Simulation summary

| Crystal | Symmetry | Case | Functional | Remark | Result | observed |
|---|---|---|---|---|---|---|
| TeSeO6 | R-3 | +2.4% uniaxial strain along [0001] | HSE06 hybrid DFT | - | theoretical Eg^dir 2.428 eV | - |
| YTeCl | P4/nmm | - | r2SCAN meta-GGA | - | directionally averaged hole effective mass (harmonic mean) 0.378 m₀ | - |
| γ′-AlNi3 | Pm-3m, No. 221 | - | r2SCAN+rVV10 | - | V/N 11 Å³ per atom | - |
| NTa | I41md, No. 109 | (001) plane strained biaxially by +2.4% | DFT (PBEsol) | - | V/N 11 Å³ per atom | unstrained NTa (P6/mmm): volume 11.28 Å³/atom (diffraction) |
| CuGeAsSe | R3m | - | r2SCAN-L | doubtful: it includes the strain energy of another functional's geometry | E_f -0.2 eV per atom | - |
| HfSe | P63/mmc, No. 194 | - | DFT (PBEsol) | without LO-TO splitting | highest Γ-point phonon frequency 206 cm⁻¹ | - |
| Y4BiP2Se | P2/m | - | AM05 | - | density of states within about 0.2 eV of the Fermi energy 0.283 states/eV per atom | - |
| ordered MgTe0.75S0.25 | Cm, No. 8 | - | HSE06 hybrid DFT | - | V/N 31 Å³ per atom | - |
| ZrPt2S6 | C2/m | - | r2SCAN+D3(BJ) | - | V/N 21 Å³ per atom | - |
| NiTa2W | P4/mmm, No. 123 | - | EAM (force field) | without LO-TO splitting | highest Γ-point phonon frequency 214 cm⁻¹ | - |
| CsH2N | Cm | - | HSE12 | - | theoretical Eg^dir 3.551 eV | - |
| SnGeSi6 | Pm | - | WC | doubtful: it includes the strain energy of another functional's geometry | mixing enthalpy with respect to Pmm2 GeSi3 and Pmm2 SnSi3 8.801 meV atom⁻¹ | - |
| chalcopyrite AgGaTe2 | - | under uniaxial strain of -0.75% in the [110] direction | r2SCAN meta-GGA | - | strain energy Es 0.273 meV atom⁻¹; axial stress under uniaxial loading (tensile positive) -0.377 GPa | - |
| V4AuSnC2 | P-6m2 | - | r2SCAN meta-GGA | - | bulk resistivity at room temperature 52 μΩ cm | - |
| O2SZn3 | Pm, No. 6 | - | SCAN | doubtful: it includes the strain energy of another functional's geometry | E_f -1.3 eV per atom | - |
| Ge2HfMo | R-3m, No. 166 | - | PET-MAD-S 1.6 (machine-learned potential) | without LO-TO splitting | highest Γ-point phonon frequency 246 cm⁻¹ | - |